SnP2O6F2 (space group P-3) by r2SCAN+D3(BJ) -> unit-cell parameter a 5.028 Å, c 6.604 Å, ρ_calc 3.613 g/cm³, mean NN distance 1.563 Å
Pb5SSe2Te2 (space group R-3m), R-3m order with 14% unlike pairs by HSE (remark: doubtful: it includes the strain energy of another functional's geometry) -> total energy minus that of the R-3m configuration in which 29% of pairs are unlike 0.748 meV atom⁻¹
MoN (space group Pnma) by GGA-PBEsol -> cell volume per atom 9.8 Å³/atom; vs experimental value: MoN (P63mc): volume 10.01 Å³/atom (diffraction)
YOI (space group R-3m, No. 166), (0001) in-plane biaxial strain of +1.2% by r2SCAN+D3(BJ) -> calculated band gap 2.65 eV
TaAs (space group Cmcm) by r²SCAN -> calculated band gap 0.00 eV
SnAu4GeSb2 (space group Cmmm, No. 65) by GGA-PBEsol -> cell volume per atom 21.7 Å³/atom
TiCoSi (space group F-43m) by LDA -> formation energy -0.68 eV per atom
SnHf3C4 (space group Pm, No. 6), using the Ge3SnC4 cell parameters by TM -> calculated band gap 0.00 eV
SrTlO6Cl (space group P312) by HSE -> c 5.101 Å
La2PbSnO6 (space group R3) by HSE -> ρ_calc 7.130 g/cm³, mean NN distance 2.178 Å, unit-cell parameter a 5.980 Å, c 15.79 Å, mean bond length between the Sn site and its 6 nearest neighbours 2.098 Å
Cd2SnSTe2 (space group Imm2, No. 44), using the SnGe2STe2 cell parameters by r²SCAN -> density of states N(E) averaged over approximately EF ± 0.2 eV 0.195 states/eV per atom
Al4Ni2AgIr (space group R-3m, No. 166) by r²SCAN -> cell volume per atom 13.3 Å³/atom
PbHg4Se2Te3 (space group R3m, No. 160) by GAM -> cell volume per atom 39.0 Å³/atom
ZnPb2MgS4 (space group I-4, No. 82), pressure: 4 GPa by HSE -> calculated band gap 1.90 eV
InPd6Gd2 (space group P-3m1, No. 164) by GGA-PBEsol -> formation energy -0.71 eV per atom
Cu2KRb3As2 (space group Pm, No. 6), using the Rb3KCu2P2 cell parameters by BEEF-vdW -> calculated direct gap Eg,dir 1.124 eV
NiSr3As2O9 (space group P-3m1, No. 164), using the Sr3NiSb2O9 cell parameters by optB88-vdW -> density of states N(E) averaged over approximately EF ± 0.4 eV 0.489 states/eV per atom, spin polarization P close to the Fermi level -39.18 %, maximum atom-resolved spin moment 1.567 μB
Nb5Te2 (space group I4/mmm) by HISS -> calculated band gap 0.00 eV
HfO2 (space group Pa-3, No. 205) by GGA-PBEsol (remark: doubtful: two programs disagree under PBEsol) -> absorption index k at 193 nm 1.618
AlInO3 (space group R3c, No. 161), (0001) in-plane biaxial strain of -1.5% by r²SCAN -> lowest optical phonon frequency at Γ (imaginary shown as negative) 155.6 cm-1, average electronic part of the relative permittivity 3.793, polarization-averaged long-wavelength refractive index 1.948, linear birefringence (e-ray index minus o-ray index) -0.050
TiLaP2 (space group R-3m, No. 166) by PET-MAD-S 1.6 (machine-learned potential) -> single-crystal elastic constant C44 83.66 GPa, VRH Poisson's ratio 0.213, polycrystalline longitudinal elastic wave velocity vl 5.938 km/s, S-wave velocity of the polycrystalline material 3.587 km/s, Debye temperature derived from elastic moduli 429.9 K
Co3PdGeSi3 (space group R3, No. 146), pressure: 5 GPa by r²SCAN -> (V − V0)/V0 -2.303 %
Ga2ZnAg2S5 (space group Cm, No. 8) by r²SCAN -> electron effective mass m* 0.18 m0
MgCd3Nb4Bi4 (space group Amm2) by GGA-PBEsol -> formation energy 0.05 eV per atom
InPtNiMg (space group P4/mmm, No. 123) by PBEsol+DMFT -> calculated band gap 0.00 eV
AlSc4YN6 (space group P3m1, No. 156) by GGA-PBEsol -> formation energy -1.84 eV per atom
SnZnS2 (space group Pmmm, No. 47) by PET-OMat-S (machine-learned potential) -> cell volume per atom 20.8 Å³/atom
Bi9Cd4Sr9 (space group Pbam, No. 55), (010) in-plane biaxial strain of +1% by HSE -> cell volume per atom 35.6 Å³/atom
Bi2PrAg3 (space group P-3m1, No. 164) by GGA-PBEsol -> cell volume per atom 23.5 Å³/atom
Al2Nb3 (space group P4/mbm, No. 127) by HSE -> density of states N(E) averaged over approximately EF ± 0.2 eV 0.277 states/eV per atom
CaSiF6 (space group R-3) by GGA-PBEsol -> median ħω of optical transitions 16.43 eV
Ca5P8 (space group C2/m, No. 12), (001) in-plane biaxial strain of -1% by TPSS -> calculated direct gap Eg,dir 1.215 eV